First-principles data

## La3Pd2NiSn3 in P-62m, (10-10) surface, 13.1 Å film
r2SCAN results
E_vac − EF: 2.66 eV

## Ca2Zn3Ge in Pmc21, (110) surface, 11.4 Å film
HSE06 results
E_vac − EF: 4.28 eV

## zinc sulphide (ZnS) in P3m1, no. 156, iridium substituting for zinc (Ir_Zn) (site 5 of 8), substitution level 1/24
ωB97X results
remark: doubtful: the moment doesn't fit the electron count, so bands are partly filled on this k-mesh
calculated width of the largest electronic gap close to EF: 0.424 eV
calculated E_gap (HOMO-LUMO): 0.000 eV
total spin moment per cell: 2 μB
largest atomic spin magnetic moment: 1.468 μB
experimental value: undoped ZnS (phase not stated): band gap 3.68 eV (300 K, direct)

## beta-gallium(II) selenide, tellurium substituting for selenium (Te_Se), substitution level 1/16
HISS results
calculated width of the largest electronic gap close to EF: 2.135 eV
calculated E_gap (HOMO-LUMO): 2.135 eV
experimental value: undoped GaSe (P63/mmc): band gap 1.94 eV (photoconductivity onset)

## Al7Ni5Rh2 in P2/m, no. 10, neutral aluminum vacancy (V_Al) (site 1 of 4), supercell size: 28 atoms
PBEsol results
density of states within about 0.4 eV of the Fermi energy: 0.481 states/eV per atom

## Al3NPAs in P1, no. 1, silicon substituting for phosphorus (Si_P) (site 2 of 2), substitution level 1/8
PET-MAD-S 1.6 (machine-learned potential) results
substitution energy E_sub: 2.40 eV

## HfSbTe in Immm, (100) surface, 5.8 Å film
AM05 results
remark: doubtful
E_vac − EF: 3.76 eV

## Zn20Fe2Ti in Fd-3m, no. 227
SevenNet-0 (machine-learned potential) results
G_Hill: 23.59 GPa
VRH Young's modulus: 65.34 GPa
elastic stiffness constant C11: 116.8 GPa
elastic stiffness constant C12: 83.39 GPa
elastic stiffness constant C44: 29.71 GPa
max. Γ phonon freq. (computed cell): 289.9 cm⁻¹

## Mo3NbS8 in Cm, no. 8, sheet, 1-layer
r²SCAN+D3(BJ) results
formation energy per atom: -1.03 eV per atom

## Pt4La3Ge2(010) in C2/m, no. 12, 6.5 Å thick layer
r2SCAN results
E_vac − EF: 3.61 eV

## LaRb2CsF6 in C2/m, no. 12
r²SCAN+SOC results
remark: doubtful: it includes the strain energy of another functional's geometry
formation energy per atom: -3.49 eV per atom

## RuAl12 in Im-3
PET-OMat-S (machine-learned potential) results
V/N: 16.4 Å^3/atom

## PtCu2 in I41/amd, (001) surface, 5.6 Å film
optB88-vdW results
density of states within about 0.2 eV of the Fermi energy: 0.664 states/eV per atom

## Sn2CuAu in P-1, no. 2, arsenic substituting for tin (As_Sn) (site 3 of 3), substitution level 1/12
r2SCAN results
density of states within about 0.4 eV of the Fermi energy: 0.355 states/eV per atom

## Cu2Ag5 in I4/mmm, no. 139, lithium substituting for silver (Li_Ag) (site 3 of 3), substitution level 1/25
PBEsol results
substitution energy E_sub: -0.55 eV

## KRb7H2Cl2Br4 in Cm, no. 8
PBEsol results
V/N: 35.2 Å^3/atom